Simulation summary

formula  space group  case  experimental value  functional  volume [Å³/atom]
monoclinic BiSbSeTe2  C2/m, monoclinic  +1.5% biaxial strain in the (100) plane  -  PBE+D3(BJ)  31.0
monoclinic ordered Ge0.25Si0.75O2  P2/m, monoclinic  -  -  PET-MAD-S 1.6+D3(BJ) (machine-learned potential)  8.1
neighborite (NaMgF3)  -  -  volume 11.27 Å³/atom (275 K, diffraction)  r2SCAN meta-GGA  11.1
CaCu5-type LaCo5  -  -  volume 14.96 Å³/atom (diffraction)  vdW-DF2  15.7